TiGe [F-43m, no. 216]
functional: GW (G0W0 from PBE)
remark: doubtful: the step to a band edge, which was taken from another method's bands, may not hold here
calculated minimum vertical band gap: 0.521 eV

ordered Si1.5Ge1.5N4 [Pm, no. 6]
functional: PBE0@PBE
calculated minimum vertical band gap: 5.635 eV

WMoS2Se2 [P3m1], +2% biaxial strain in the (0001) plane
functional: GFN1-xTB (tight binding)
calculated minimum vertical band gap: 1.046 eV
expt.: WMoS2Se2 (alloy, P63/mmc): optical gap 1.74 eV (nanostructure, UV-Vis absorbance)

Sn2Ge2SeTe3, isolated sheet, under an in-plane biaxial strain of +1.6%
functional: HSE03
calculated minimum vertical band gap: 0.617 eV

SnPbSSe [Pm, no. 6], uniaxial [010] strain of -0.75%
functional: GW (G0W0 from PBEsol)
calculated minimum vertical band gap: 1.064 eV

BaCdW2O8 [I-4, no. 82]
functional: HSE06@PBE
calculated minimum vertical band gap: 4.486 eV

SrBaZr2O6 [P4/mmm]
functional: WC
calculated minimum vertical band gap: 3.459 eV

MgZnO2 [R-3m], -4.5% biaxial strain in the (0001) plane, other dimensions held
functional: GW (G0W0 from PBEsol)
calculated minimum vertical band gap: 5.758 eV
expt.: MgZnO2 (alloy, P63mc): band gap 4.5 eV (film)

Sr2ZrO4 [I4/mmm, no. 139], fixed Sr2VO4 cell
functional: DFT (r2SCAN)
calculated minimum vertical band gap: 4.210 eV

quartz-type germanium dioxide
functional: HSE06@PBE
calculated minimum vertical band gap: 5.119 eV
expt.: band gap 6.6 eV (hexagonal, quartz type)

alpha-quartz SiO2 [P3221], +1% biaxial strain in the (0001) plane, other dimensions held
functional: PBE+D4
calculated minimum vertical band gap: 6.049 eV
expt.: unstrained SiO2 (P42/mnm): optical gap 8.75 eV (single crystal, 290 K, optical absorption threshold)

ordered Ga0.5Al0.5Sb [P-4m2, no. 115]
functional: DFT (r2SCAN)
calculated minimum vertical band gap: 0.884 eV

phenacite-type germanium nitride, uniaxial [0001] strain of +1.6%
functional: HSE06@PBE
calculated minimum vertical band gap: 3.236 eV

2H-tungsten diselenide [P6_3/mmc, no. 194], +3% [1-100]/[0001] shear strain
functional: B3PW91
calculated minimum vertical band gap: 2.598 eV
expt.: unstrained WSe2 (P63/mmc): smallest direct gap 1.69 eV (0 K, reflectance of the A exciton)

SrZn2Sb2 [P-3m1, no. 164], at p = 6 GPa
functional: DFT (r2SCAN)
calculated minimum vertical band gap: 0.157 eV
expt.: SrZn2Sb2 (P-3m1) at ambient pressure: band gap 0.27 eV (polycrystal, thermal gap from the Seebeck maximum)

ordered Mo0.5W0.5Te2 [P-6m2, no. 187]
functional: HSEsol
calculated minimum vertical band gap: 1.228 eV